CGe2 (I41/amd) by HSE06 (remark: doubtful: it includes the strain energy of another functional's geometry) => formation energy 0.6 eV per atom
Sn₄CuAg (P4/mmm) by MACE-MPA-0 (machine-learned potential) => formation energy 0.0 eV per atom
AlAsO₄ (I4₁/amd) by r2SCAN => volume 10 Å³ per atom [observed: AlAsO4 (P3121): volume = 13.63 Å³/atom (293 K, diffraction)]
Cu₃Ni₂Sr (P6/mmm) by PET-OMat-S (machine-learned potential) => elastic constant C44 56.17 GPa, Poisson's ratio (Hill average) 0.301, longitudinal speed of sound in a polycrystal 4.627 km/s, transverse speed of sound in a polycrystal 2.467 km/s, elastic Debye temperature 331.0 K
Ti5Nb (Cmmm) by r2SCAN => calculated band gap 0.0 eV
LaCa₂N₂ (R-3m) by rVV10 => lowest optical phonon at the zone centre (negative if imaginary) 60.17 cm⁻¹
TiZrB₄ (P6/mmm), 1 + 1 superlattice by r2SCAN => density of states within about 0.4 eV of the Fermi level 0.126 states/eV per atom, Drude plasma energy (mean over directions) 4.062 eV, Drude plasma energy (in the basal plane) 4.230 eV, Drude plasma energy (along c) 3.703 eV, resistivity times mean free path, ρλ (mean over directions) 22.78 10⁻¹⁶ Ω m², resistivity times mean free path, ρλ (in the basal plane) 20.41 10⁻¹⁶ Ω m²
Hf2InC MAX phase (P63/mmc), at 8 GPa by r2SCAN => change in volume -5.025 %